r²SCAN+U predicts that Li11Mn12(BO3)12 (P1, #1) has a bulk modulus B of 97 GPa.
r²SCAN gives Cs2PaSe3 (Cmcm, #63) (remark: the magnetic order is undecided) a maximum magnetic moment on an individual atom of 0.81 Bohr magnetons, a magnetization of 0.00 T and an energy of the lowest non-ferromagnetic order relative to the ferromagnetic state of -1 meV per magnetic atom.
HSE gives tetragonal Ruddlesden-Popper Sr3Hf2O7 a calculated Eg of 5.27 eV.
AFQMC on cohesion (against r²SCAN) predicts that KPN2 (I-42d) has an AFQMC correction to E_coh of 0.02 eV/atom.
G₀W₀@HSE06 predicts that beryllium tungstate (BeWO4) (P2/c, #13) has a min. Eg^dir (G0W0, HSE06 start) of 5.87 eV and an excess of the smallest direct quasiparticle bandgap over the fundamental one in one-shot GW from HSE06 of 0.15 eV.
r²SCAN predicts that Mn2CoSi (I-4m2) has an atomic volume of 11.6 Å³ per atom.
r²SCAN gives Mg3Cr2S6 (P-31c, #163) a formation energy of -1.34 eV/atom.
r²SCAN predicts that the (2 2 1) face of V8N (P4_2/mnm, #136) has a surface energy γ of 2.84 J/m2.
r²SCAN gives Y4Zr3O12 (P1, #1) (non-spin-polarized) a formation energy of -3.84 eV/atom.
r²SCAN gives the (0 1 0) face of Ag2In2GeS6 (Cc, #9) a surface energy γ of 0.50 J/m2.
r²SCAN+rVV10 gives AgCdGaTe3 (I-42d, #122) a mass density of 5.90 g/cm3, an energy relative to competing phases of 10 meV per atom and a cohesive energy of 2.87 eV/atom.
r²SCAN gives Ti3SiO (Cmcm, #63) a bulk modulus B of 182 GPa.
r²SCAN predicts that SrCaAl2Si2N6 (P1) has an atomic volume of 12.0 Å³ per atom.
r²SCAN gives the (110) surface of ZnCl2 (I-42d) a surface energy γ of 0.30 J/m2.
r²SCAN gives the (11-20) face of Fe6Zn (R-3m, #166) a surface energy γ of 2.25 J/m2.
r²SCAN predicts that the (2 1 1) face of spinel zinc rhodium oxide (remark: may be polar) has a surface energy γ of 1.90 J/m2.
r²SCAN+DMFT at 600 K with a fixed double counting predicts that Fe6Ga5 (C2/m) has a relative DMFT spectral weight of the magnetic ions at the poorer gap edge (taken as 0 for no gap or a gap set by a wide band) of 0.00 % and a DMFT average long-lived local moment per Fe atom of 1.46 Bohr magnetons.
HSE predicts that Li2BaP2 (I4/mmm, #139) has a calculated Eg of 0.78 eV.
the RPA on the volume (on r²SCAN's orbitals) predicts that AlAsO4·H2O (P-1, #2) has a RPA equilibrium volume of 9.18 Å³ per atom.
PBEsol+DMFT at 600 K with J = 0.3 eV and a fixed double counting predicts that Mn3Co8Si5 (Pm-3m, #221) (j: 0.3, double counting: fixed, bands: pbesol, kelvin: 600) has a relative DMFT spectral weight of the magnetic ions at the poorer gap edge (taken as 0 for no gap or a gap set by a wide band) of 0.00 %.
r²SCAN predicts that the (0 0 1) face of Ba3Y2O6 (I4/mmm, #139) has a surface energy γ of 0.67 J/m2.
r²SCAN predicts that trirutile copper(II) tantalate has a mass density of 8.47 g/cm3, an energy relative to competing phases of 43 meV per atom and a cohesive energy of 6.63 eV/atom.
GGA-PBEsol gives Ga2GeSe (I-42d) a bulk modulus B of 57 GPa.
r²SCAN predicts that the (01-12) surface of Sc2TiN3 (P-3m1) has a surface energy γ of 1.39 J/m2.
an optimally tuned hybrid (PBE-based) gives zinc orthoborate (Zn3(BO3)2) (C2/c, #15) a SR exact-exchange weight from optimal tuning of 33.4 % and a Wannier function spread (tuning orbital) of 0.86 Å².
HSE predicts that tripotassium hydrogen diselenate (K3HSe2O8) (C2/c, #15) has a calculated Eg of 5.92 eV.
r²SCAN gives K3I2Br (P-3m1) a G of 7 GPa and a Young's modulus of elasticity of 18 GPa.
r²SCAN+U gives orthorhombic Nd2NiO4 (Cmce, #64) a mass density of 7.44 g/cm3 and an energy relative to competing phases of 28 meV per atom.
r²SCAN predicts that RhPdSb (P4/nmm, #129) has a mass density of 10.41 g/cm3, an energy relative to competing phases of -20 meV per atom, a cohesive energy of 4.47 eV/atom and a N(EF) of 0.16 per eV per atom.
r²SCAN+DMFT at 600 K with a fixed double counting gives MnNiSi2 (P21) a relative DMFT spectral weight of the magnetic ions at the poorer gap edge (taken as 0 for no gap or a gap set by a wide band) of 0.00 %.
r²SCAN+U gives NiWO4 (P2/c) an atomic volume of 10.7 Å³ per atom. Experimentally, it has a volume of 10.65 Å³/atom (diffraction).
r²SCAN+U gives PbVO3 (P4mm, #99) a G of 45 GPa and a Young's modulus of elasticity of 109 GPa.